pyrochlore Sm2Zr2O7: calculated and measured properties

Bulk modulus
- calculated, DFT-r2SCAN: 178 GPa
- measured: 173 GPa (ultrasonic pulse-echo)

Poisson's ratio
- calculated, DFT-r2SCAN: 0.27
- measured: 0.278 (ultrasonic pulse-echo)
- measured: 0.277 (powder)

Debye temperature
- calculated, DFT-r2SCAN: 530 K
- measured: 513.3 K (from elastic constants, ultrasonic pulse-echo)

Density
- calculated, DFT-HSE06: 6.64 g/cm³
- calculated, r²SCANh: 6.63 g/cm³
- calculated, DFT-r2SCAN: 6.6 g/cm³
- measured: 6490 kg/m³, or 6.49 g/cm³

Young's modulus
- calculated, DFT-r2SCAN: 245 GPa
- measured: 220.1 GPa (polycrystal, 100% dense, pulse-echo)

Formation energy
- calculated, r²SCANh: -3.813 eV/atom
- calculated, DFT-r2SCAN: -3.775 eV/atom
- calculated, DFT-HSE06: -3.622 eV/atom
- measured: -973 kcal/mol, or -3.84 eV/atom (formation enthalpy, 298 K)
- measured: -4130 kJ/mol, or -3.8917 eV/atom (formation enthalpy, 298 K)

Static dielectric constant
- calculated, DFT-r2SCAN: 35.8
- calculated, r²SCANh: 33.4
- measured: 20.5 (ceramic)

Shear modulus
- calculated, DFT-r2SCAN: 96 GPa
- measured: 90 GPa (powder)
- measured: 91 GPa (ultrasonic pulse-echo)